Calculated properties

According to GGA-PBEsol, tetragonal AlLa2 [P4/mmm, No. 123] has an average volume per atom of 28.9 Å3/atom.
At the EAM (force field) level, tetragonal Ti3MoCuNi [I4/mmm, No. 139] shows an average volume per atom of 15.2 Å3/atom.
At the GGA-PBEsol level, Ba3ZnN2O [P4/mmm] shows an average volume per atom of 21.4 Å3/atom.
At the MACE-MPA-0 (machine-learned potential) level, Ba6SnGeO2 [Fm-3m] shows an average volume per atom of 32.3 Å3/atom.
At the vdW-DF3-opt2 level, tetragonal LaSeBr [P4/nmm, No. 129] shows an average volume per atom of 27.2 Å3/atom.
At the r²SCAN+D3(BJ)-ATM level, tetragonal Nb5Mo3 [P4/mmm, No. 123] (under biaxial strain of -2% in the (100) plane) shows an average volume per atom of 16.4 Å3/atom.
According to HSE, hexagonal Hf2PbC [P63/mmc, No. 194] (under biaxial strain of +1.5% in the (0001) plane) has an average volume per atom of 18.3 Å3/atom.
According to HSE, monoclinic Y4BiP2Se [P2/m, No. 10] has an average volume per atom of 25.0 Å3/atom.
According to r²SCAN+SOC, tetragonal YHf2Rh3 [P4/mmm, No. 123] has an average volume per atom of 18.3 Å3/atom.
According to r²SCAN+D3(BJ), Ga5As4P [Imm2] has an average volume per atom of 21.9 Å3/atom.
According to WC, delafossite LaCuO2 [R-3m] (+1% uniaxial strain along [11-20]) has an average volume per atom of 17.9 Å3/atom. In the lab, unstrained LaCuO2 (R-3m) shows a volume of 18.10 Å³/atom (diffraction).
At the r²SCAN level, orthorhombic NbAu5 [Cmmm, No. 65] shows an average volume per atom of 17.6 Å3/atom.
At the optB88-vdW level, monoclinic CdPbAsSb [Cc, No. 9] shows an average volume per atom of 34.8 Å3/atom.
At the DFT-LDA level, orthorhombic SrAuSi3 [Fmm2, No. 42] shows an average volume per atom of 18.7 Å3/atom.
According to HSEsol, cubic CrFe4Ni [F-43m, No. 216] has an average volume per atom of 12.9 Å3/atom.
According to SevenNet-0+D3(BJ) (machine-learned potential), monoclinic LaYTa2O8 [P2, No. 3] (under biaxial strain of -2.4% in the (001) plane) has an average volume per atom of 12.8 Å3/atom.
According to MACE-MPA-0 (machine-learned potential), Pb2NbO4 [I4/mmm] has an average volume per atom of 15.8 Å3/atom.
At the r²SCAN+SOC level, orthorhombic V3MoSi2 [Fmm2, No. 42] shows an average volume per atom of 13.5 Å3/atom.
According to MACE-MPA-0 (machine-learned potential), tetragonal Ba2IrAgC [P4/mmm, No. 123] has an average volume per atom of 27.6 Å3/atom.
According to GGA-PBEsol, tetragonal Ir5Ni [P4/mmm, No. 123] has an average volume per atom of 13.5 Å3/atom.
At the rev-vdW-DF2 level, tetragonal ScZr2HgN [P4/mmm, No. 123] shows an average volume per atom of 17.7 Å3/atom.
According to r²SCAN+D3(BJ), trigonal Hf2SnS2Se4 [P3m1, No. 156] has an average volume per atom of 24.5 Å3/atom.
At the DFT-LDA level, cubic RuSn [Pm-3m, No. 221] shows an average volume per atom of 15.9 Å3/atom.
According to r²SCAN, orthorhombic Ga2AlNP2 [Imm2, No. 44] (under biaxial strain of -1% in the (001) plane) has an average volume per atom of 16.5 Å3/atom.